First-principles data

Formula & Space group & Case & Functional & Remark & Result & measured \\
\hline
CGeSi$_6$ & P3m1 & - & GFN1-xTB (tight binding) & - & density of states N(E) averaged over approximately E$_F$ ± 0.2 eV 0.087 states/eV per atom & - \\
ordered In$_{0.25}$Al$_{0.75}$As & P-4m2 & lattice fixed to that of GaAl$_3$As$_4$ & DFT (PBE) & - & mean distance to the closest neighbouring atom 2.465 angstrom; avg. NN distance at the In site (4 neighbors) 2.595 angstrom & - \\
α-MgH2 & P42/mnm & at 16 GPa & PBE+D4 & - & calculated lowest direct band-gap energy E$_{dir}$ 4.878 eV & - \\
GeSi$_5$W$_3$ & Fmm2 & at 4 GPa & DFT (PBEsol) & doubtful & density of states N(E) averaged over approximately E$_F$ ± 0.2 eV 0.089 states/eV per atom & - \\
AlGaIn4Se3Te3 & - & isolated sheet, under an in-plane biaxial strain of +1.5% & rSCAN & doubtful & E$_{vac}$ − E$_{CBM}$ 4.09 eV & - \\
ScGaN2 & P3m1 & - & mBJ & - & calculated bandgap 3.36 eV & - \\
ordered SnS$_{1.5}$Se$_{0.5}$ & Cm & - & PBE+D3(BJ) & - & volume 23.4 Å³ per atom & - \\
CdMg$_4$O$_6$Zn & Pm & -1% (001) biaxial strain & r2SCAN meta-GGA & doubtful & hole effective mass m$_h$* harmonically averaged over directions 1.529 m_e & - \\
Se$_3$W & P4/mbm & - & RPBE & - & calculated lowest direct band-gap energy E$_{dir}$ 0.703 eV & - \\
Ca$_2$O$_6$ScTa & Pmm2 & lattice fixed to that of Pb$_2$ScTaO$_6$ & DFT (PBE) & doubtful & hole effective mass m$_h$* harmonically averaged over directions 1.668 m_e & - \\
ordered Ba$_{0.75}$Ca$_{0.25}$Cl$_2$ & Pm-3m & - & DFT (PBE) & - & volume 31.6 Å³ per atom & - \\
beta-quartz O$_2$Si & - & -3.6% (11-20) biaxial strain & DFT (PBEsol) & - & calculated bandgap 5.56 eV & unstrained O2Si (amorphous, fused silica): band gap = 9.0 eV (298 K) \\
Si$_2$SrY$_2$ & P4mm & - & TASK & - & hole effective mass m$_h$* harmonically averaged over directions 0.546 m_e & - \\
BiO$_6$Sc$_2$Ti & R32 & at 4 GPa & DFT (PBE) & - & volume 12.4 Å³ per atom & - \\
GeBiSbTe4 & C2/m & -1% biaxial strain in the (001) plane & DFT (PBE) & - & lattice parameter a 26.64 angstrom; b-axis length 4.301 angstrom; unit cell dimension c 7.619 angstrom; crystal density 6.988 g/cm³; mean distance to the closest neighbouring atom 2.990 angstrom; minimum first-shell distance around Bi 3.088 angstrom & - \\
In$_2$NSb & P-4m2 & - & r2SCAN meta-GGA & - & volume 24.0 Å³ per atom & - \\
Hf$_2$NbO$_6$ & P-3m1 & +1.5% strain along the [1-100] axis, no transverse cell relaxation & PET-OMAD-S (machine-learned potential) & - & energy difference ΔE with respect to the unstrained lattice 2.953 meV atom⁻¹; uniaxial normal stress (compression negative) 5.954 GPa & - \\
CoRh2CuAl8 & Cmmm, #65 & - & MACE-MPA-0 (machine-learned potential) & - & VRH shear modulus G 61.83 GPa; modulus of elasticity (Hill average) 159.3 GPa & - \\
CdClCsI$_2$ & Pmmm & - & PET-OMat-S (machine-learned potential) & - & formation energy -1.23 eV per atom & - \\
CoS$_6$Sr$_2$W & Fm-3m & at 8 GPa & DFT (PBE) & - & magnetic moment per atom 0.09 μB per atom & - \\
BiMgSbSe$_4$ & C2/m & - & DFT (PBE) & doubtful: the differences between the cells may be largely numerical noise or rounding & conduction-band effective mass 0.28 m_e & - \\
EuMg & Pm-3m & uniaxial [001] strain of -1% & PET-OMat-S (machine-learned potential) & - & volume 31.9 Å³ per atom & - \\
H$_2$O$_6$WZr & R-3 & - & DFT (PBEsol) & - & volume 9.1 Å³ per atom & - \\
CoNi3Si8 & Cmmm & +1% biaxial strain in the (001) plane & DFT (PBE) & - & volume 13.3 Å³ per atom & - \\
scheelite-type AgO$_4$Re & - & - & DFT (PBE) & - & conduction-band effective mass 0.99 m_e & - \\
VMoTe4 & P-6m2 & - & DFT (PBE) & - & density of states N(E) averaged over approximately E$_F$ ± 0.2 eV 0.203 states/eV per atom; spin polarisation of the electronic states near the Fermi level -32.95 %; highest spin moment of any atom 1.319 Bohr magnetons & - \\
cubic NbO$_3$Sr & - & - & DFT (PBEsol) & - & volume 13.0 Å³ per atom & NbO3Sr (Pnma): volume = 13.07 Å³/atom (diffraction) \\
H$_2$LiN & Pccn & - & PBE+D3(BJ) & - & volume 7.1 Å³ per atom & H2LiN (I-4): volume = 8.15 Å³/atom (diffraction) \\
GdPtSn$_2$ & P4/mmm & - & rSCAN & - & magnetic moment per atom 1.79 μB per atom & - \\
S$_6$Sn$_2$Ti & - & freestanding sheet, in-plane ε$_{xx}$ = ε$_{yy}$ = +1.5% & DFT (PBE) & - & E$_{vac}$ − E$_{VBM}$ 6.55 eV & - \\
rock-salt LaS & - & - & optB88-vdW & - & bulk modulus 83 GPa & bulk modulus = 89 GPa \\
CSi$_7$ & I-42m & - & DFT (PBEsol) & - & bulk modulus 114 GPa & - \\